At the DFT (PBEsol) level, trigonal GaN3ScY (P3m1) shows a hole conductivity effective mass (directional harmonic mean) of 0.610 m0, a G_VRH of 80.41 GPa, a Young's modulus (Voigt–Reuss–Hill average) of 212.1 GPa, an elastic modulus C11 of 347.2 GPa and an elastic modulus C12 of 140.2 GPa. In experiments on unstrained S3Ti (P21/m), the hole mass is 0.95 m_e (along b, nano-ARPES). At the GFN1-xTB (tight binding) level, monoclinic S3Ti (P21/m) ((001)-plane biaxial strain: +1.5%) shows a hole conductivity effective mass (directional harmonic mean) of 1.225 m0.